Computed values

Formula  Space group  Theory  Remark  Longitudinal speed of sound [km/s]  Transverse speed of sound [km/s]  Debye temperature [K]  experiment
Ni3TeO6  R3  PBE+D3  D3 may have made this false  6.58  3.39  517  -
hcp hafnium  P6<sub>3</sub>/mmc, No. 194  revPBE+D3  -  3.76  2.10  250  longitudinal speed of sound = 3671 m/s, or 3.671 km/s, transverse speed of sound = 2000 m/s (hcp), Debye temperature = 256 K (hcp)
BiCuOSe  P4/nmm  PBE+D3  -  3.88  2.01  259  longitudinal speed of sound = 3290 m/s (298 K), transverse speed of sound = 1.9 km/s (polycrystal, 295 K, ultrasonic pulse-echo), Debye temperature = 243 K (298 K, from elastic constants)
normal spinel magnesium aluminate  -  SCAN  -  9.87  5.48  850  longitudinal speed of sound = 9.95 km/s (spinel, mean value for mineral), transverse speed of sound = 5540 m/s, or 5.54 km/s (spinel, polycrystal), Debye temperature = 879 K (spinel, 298 K, from elastic constants, from room-temperature elastic data)